DFT results

Rb2TiCl4Br2 in I4/mmm
functional: r²SCAN+rVV10
remark: doubtful
electron band mass: 2.15 m₀

Mg2Ge2PSb3 in C2
functional: DFT (PBEsol)
hole eff. mass (directional harmonic avg.): 0.117 m₀
polycrystalline shear modulus in the Voigt-Reuss-Hill approximation: 19.53 GPa
Hill-averaged Young's modulus: 51.56 GPa
largest normal-mode wavenumber at the simulation cell's Brillouin-zone center: 348.5 1/cm
ν (Hill average): 0.320
polycrystalline longitudinal sound velocity: 4.138 km/s

Sn3MgO4 in Amm2
functional: LAK
hole eff. mass (directional harmonic avg.): 0.763 m₀

W2N (ditungsten nitride) in R-3m, at 8 GPa
functional: DFT (PBEsol)
lowest optical phonon frequency at Γ (imaginary shown as negative): 105.7 1/cm

K2HgSiSe4 in I-42m
functional: HISS
calculated E_g^dir: 3.364 eV

Pd5SnGe in P4/mmm
functional: vdW-DF3-opt2
density of states N(E) averaged over approximately E_F ± 0.2 eV: 0.173 states/eV per atom

LaScGa2 in Fm-3m
functional: TPSS
average volume per atom: 22.4 A^3/atom

GaAlN2 in R3m
functional: hybrid DFT (HSE06)
calculated band gap: 4.08 eV

RbLi2BiBr3Cl3 in P1, -0.5% biaxial strain in the (100) plane
functional: PET-MAD-S 1.6 (machine-learned potential)
average volume per atom: 32.0 A^3/atom

Sc4AlGa3 in Cm, at 5 GPa
functional: SG4
average volume per atom: 18.2 A^3/atom

PbC2N2S2 in C2/c
functional: DFT (r2SCAN)
ε(0): 25.0

SrZn2SiAs in I4mm
functional: DFT-LDA
average volume per atom: 19.1 A^3/atom

PdTeSe in P2_1/c, +1.6% uniaxial strain along [010]
functional: r²SCAN+rVV10
remark: without LO-TO splitting
ω_max(Γ): 221 1/cm

Rh2CdLi3 in Cmmm
functional: DFT (r2SCAN)
ρ_calc: 6.489 g/cm³
mean NN distance: 2.574 angstrom
lattice parameter along the a axis: 4.566 angstrom
unit cell dimension b: 8.637 angstrom
c lattice constant: 4.400 angstrom
average nearest-neighbor distance at the 12-coordinate Li site: 2.786 angstrom

CuIn4AlTe8 in P-42m
functional: HISS+SOC
remark: doubtful
electron band mass: 0.19 m₀

Ta3InC in Cmcm
functional: DFT (r2SCAN)
lowest optical phonon frequency at Γ (imaginary shown as negative): 67.28 1/cm

CdHg4SeTe4 in R3m, +4.5% biaxial strain in the (11-20) plane
functional: DFT (PBEsol)
remark: without LO-TO splitting
ω_max(Γ): 158 1/cm

Ti2AlAg in P4/mmm
functional: hybrid DFT (HSE06)
average volume per atom: 16.4 A^3/atom

monoclinic wolframite-type copper tungstate in P2/c, +3% biaxial strain in the (010) plane
functional: DFT (r2SCAN)
remark: not the ground state
max. atomic spin moment m_s: 0.703 Bohr magnetons
measured: unstrained CuWO4 (P-1): ordered moment 0.67 μB (for Cu)

BaCdGa in P6_3/mmc
functional: DFT-LDA
remark: doubtful: it includes the strain energy of another functional's geometry
heat of formation: -0.32 eV/atom

Ti3NbPd8 in Immm
functional: DFT (PBEsol)
heat of formation: -0.59 eV/atom

In2B3AsBi4 in R3m
functional: MACE-MPA-0 (machine-learned potential)
average volume per atom: 24.7 A^3/atom

CaIn2O4 (calcium indate) in Cmcm
functional: DFT (PBEsol)
compression modulus: 147 GPa

Ba2OsBiO6 in R-3
functional: HISS
remark: not the ground state; doubtful
hole eff. mass (directional harmonic avg.): 0.291 m₀